PBE run on NaLiNb2O6 (R3), Sn substituting for Nb (site 1 of 2), 1 in 8 finished: a = 5.415 Å, lattice parameter c = 14.01 Å, average bond length at the dopant site (3 nearest neighbors) = 2.056 Å, ΔV_atom/V_atom = 0.894 %
HSE03 run on In2V2O3S3 (C2) finished: largest single-site spin moment (m_max) = 1.461 μ_B
r²SCAN run on B1 indium phosphide, neutral antisite indium on the phosphorus sublattice (In_P), 32-atom cell finished: density of electronic states g(E) within roughly 0.4 eV on either side of the Fermi level = 0.330 states/eV per atom
HSE06 run on ordered PbS0.5Se0.5 (P4/nmm, tetragonal), (100) surface, 6.4 Å film finished: electron affinity = 3.76 eV
PBE run on PbSb2O6 (P-31m) finished: atomic volume = 15.7 Å³/atom; vs measured: volume = 14.49 Å³/atom (diffraction)
PET-OMat-S (machine-learned potential) run on Cs3VCr2F12 (Amm2, orthorhombic) finished: transverse acoustic velocity v_T in polycrystalline form = 2.027 km s⁻¹, θ_D from the mean sound velocity = 253.1 K
LDA run on infinite-layer CaCuO2 finished: a = 3.781 Å, lattice parameter c = 3.102 Å; vs measured: a = 3.853, c = 3.177 Å (powder)
PBE run on CuZn3 (P6_3/mmc, hexagonal), (0001) surface, 8.6 Å film finished: theoretical energy band gap = 0.00 eV
PBE run on ordered ZnS0.5Se0.5 (Pmc2_1, orthorhombic), (010) surface, 20.5 Å film finished: electron affinity = 4.12 eV
PBE run on TeSe (P4/mmm, tetragonal) finished: atomic volume = 27.6 Å³/atom
PBE run on LiAgTa2Te6 (C2/m, monoclinic), (010) surface, 3.7 Å film finished: theoretical min. direct gap = 0.504 eV
LDA run on TiTa2NbC4 (P2/m, monoclinic) finished: density of electronic states g(E) within roughly 0.4 eV on either side of the Fermi level = 0.323 states/eV per atom
PBEsol run on ordered AlP0.375As0.625 (Cm, monoclinic), sulfur substituting for arsenic (S_As) (site 3 of 5), 1 in 10 finished: theoretical largest spacing between adjacent energy levels near the Fermi level = 1.160 eV, theoretical occupied-unoccupied gap = 0.000 eV
GW (G0W0 from PBE) run on ordered Sc0.75Al0.25N (Pmmm, orthorhombic) finished: theoretical energy band gap = 1.22 eV
PBEsol run on HfZrTiN3 (Imm2) finished: ΔH_f = -1.88 eV per atom
SCAN run on rutile-type calcium bromide, (001) surface, 11.0 Å film finished: IP = 6.63 eV
PBE run on TiSi (Fm-3m), (110) surface, 5.3 Å film finished: theoretical energy band gap = 0.00 eV; vs measured: bulk TiSi (Pnma): band gap = 0 eV (metallic, no gap)
PBE run on alpha-CTa2 finished: theoretical energy band gap = 0.00 eV; vs measured: band gap = 0 eV (a metal, no gap)
PBEsol run on In2GaAlO6 (P-6m2), neutral Al-on-In antisite, 40-atom cell finished: mean outward displacement of first-shell atoms from the defect site = -0.182 Å, maximum atomic displacement in the host lattice = 0.187 Å
PBEsol run on zincblende cadmium sulfide finished: a = 5.834 Å, crystallographic density D_x = 4.832 g/cc, mean nearest-neighbour (NN) spacing = 2.526 Å, average distance d_avg from Cd to the 4 nearest atoms = 2.526 Å; vs measured: a = 5.82 Å (zincblende, 300 K), density = 4.835 g/cm³ (hawleyite, X-ray density)
r²SCAN+D3(BJ) run on Nb2WMoSe8 (Pmm2, orthorhombic), neutral helium at an interstitial site (He_i), 24-atom cell, from the pure elements finished: formation enthalpy = 0.59 eV
PBE run on γ-tin nitride, neutral tin vacancy (V_Sn) (6-fold site), 28-atom cell, Sn-rich finished: formation enthalpy = 7.09 eV
LDA run on lonsdaleite (carbon), (0001) surface, 12.5 Å film, hydrogen-capped (remark: doubtful: it includes the strain energy of another functional's geometry) finished: surface energy referenced to the bulk and molecular H2 = -1.125 J m-2
PET-OMat-S (machine-learned potential) run on Au (Fm-3m), (311) surface, 8.6 Å film finished: E_surf = 0.80 J m-2; vs measured: Au (Fm-3m): mean surface energy = 1.4 J/m² (solid-vapor)